Computed values

At the OFR2 level, Pb2CdSnTe4 (#160) shows a ΔHf of -0.39 eV per atom.

According to r²SCAN, KTlS2 (#187) has a CBM effective mass of 0.34 m_0.

At the MACE-MPA-0 (machine-learned potential) level, In4Sb3Bi (P-43m) (+4.5% biaxial strain in the (001) plane) shows a mean atomic volume of 37.8 A^3/atom.

According to GFN1-xTB (tight binding), GaAl5P5As (Cm) (-1% biaxial strain in the (001) plane) has a mean atomic volume of 21.3 A^3/atom.

At the PET-MAD-S 1.6 (machine-learned potential) level, In2GaTe3 (P-3m1) shows a Hill shear modulus of 19.05 GPa, a Young's modulus (Voigt–Reuss–Hill average) of 49.16 GPa, a C11 of 62.90 GPa, a C12 of 23.82 GPa, a C13 of 29.21 GPa and a C33 of 61.28 GPa.

According to GGA-PBEsol, Co2FePb (#225) has an elastic-constant Debye temperature TD of 241.6 K.

At the GGA-PBEsol level, ScZr3 (Pmm2) shows an aggregate shear-wave velocity VS of 2.767 km/s and an elastic-constant Debye temperature TD of 325.0 K.

At the GGA-PBEsol level, Cd2TiO4 (C2/m) (remark: doubtful: two programs disagree under PBEsol) shows a directionally averaged hole effective mass (harmonic mean) of 2.746 m_0.

According to SCAN, MgScNiCu (#216) has an electronic density of states near the Fermi level (within about 0.2 eV) of 0.624 states/eV per atom and an average band velocity magnitude at EF of 5.697 10⁵ m/s.

Experiment gives SnS (Pnma) a bulk modulus of 36.6 GPa (synchrotron powder XRD under pressure). According to GGA-PBEsol, α-stannous sulfide (#62) (remark: doubtful: it relaxed to a cell whose proportions differ from the given one's by over 8%) has a bulk modulus B of 38 GPa.

According to HSE, YRhIn2 (Cmcm) (+1.6% biaxial strain in the (100) plane) (remark: without LO-TO splitting) has a highest-frequency Γ mode without LO–TO splitting of 176 cm^-1.

In experiments on BP (zinc blende, F-43m), the highest zone-centre phonon is 794 cm⁻¹ (300 K, Raman scattering). At the r2SCAN+rVV10 level, boron monophosphide (#187) (remark: without LO-TO splitting) shows a highest-frequency Γ mode without LO–TO splitting of 987 cm^-1.

At the LDA level, SrInClBr2 (#11) shows a CBM effective mass of 0.99 m_0.

At the r²SCAN level, Fe8Ga2AlZn (#2) shows a ΔHf of -0.13 eV per atom.

At the r2SCAN+D3(BJ) level, pyrite-type SiN2 (-2% uniaxial strain parallel to [111]) (remark: without LO-TO splitting) shows a highest-frequency Γ mode without LO–TO splitting of 1066 cm^-1.

At the MACE-MPA-0 (machine-learned potential) level, Mn2CoAl (F-43m) (+0.5% uniaxial strain along [001]) (remark: without LO-TO splitting) shows a highest-frequency Γ mode without LO–TO splitting of 277 cm^-1.

At the MACE-MPA-0 (machine-learned potential) level, Cs3TaS2Se2 (Fmm2) (-1% biaxial strain in the (001) plane) shows a mean atomic volume of 39.2 A^3/atom.

According to LDA, PdNiAgIn2 (#156) has an electronic density of states near the Fermi level (within about 0.2 eV) of 0.513 states/eV per atom.

According to LDA, Hg2Zn3STe4 (R3m) has a calculated energy band gap of 0.00 eV.

At the HISS level, Ta3Ga (#223) shows a calculated energy band gap of 0.00 eV.

According to GGA-PBEsol, calcium disilicide (#191) (lattice parameters set to BaSi2 values) has an electronic density of states near the Fermi level (within about 0.2 eV) of 0.543 states/eV per atom.

At the HISS level, RuAl7 (#65) shows a mean atomic volume of 14.9 A^3/atom.

At the LDA level, BaSrGe4As4 (P2/m) shows a mean atomic volume of 23.6 A^3/atom.

According to r²SCAN, Sc2ZrPd2Pt (Immm) has an electronic density of states near the Fermi level (within about 0.4 eV) of 0.506 states/eV per atom and an ω_max(Γ) of the simulation cell of 229.9 cm^-1.

According to PET-OMat-S (machine-learned potential), Hf3TiC2N2 (Cmmm) has a ΔHf of -1.41 eV per atom.

At the r2SCAN50+SOC level, CdZn3SSe3 (#8) shows a calculated smallest direct gap of 4.652 eV.

According to GGA-PBEsol, Cr4PtGaS8 (F-43m) has a mean atomic volume of 17.0 A^3/atom.

At the HSE12+SOC level, TiCuGe (#189) (lattice parameters set to TiPdGe values) shows an electronic density of states near the Fermi level (within about 0.2 eV) of 0.570 states/eV per atom.

At the r²SCAN level, BTaO4 (#216) (remark: without LO-TO splitting) shows a highest-frequency Γ mode without LO–TO splitting of 1163 cm^-1.

At the r²SCAN level, NaLiAg2HfS4 (#111) (under biaxial strain of -1% in the (001) plane) (remark: without LO-TO splitting) shows a highest-frequency Γ mode without LO–TO splitting of 433 cm^-1.

At the GGA-PBEsol level, Rb2ZrI6 (#225) shows a calculated smallest direct gap of 1.606 eV.

According to r²SCAN, NiPd5 (#189) (remark: doubtful: two programs disagree under PBEsol) has a net magnetization of 0.45 Bohr magnetons per atom.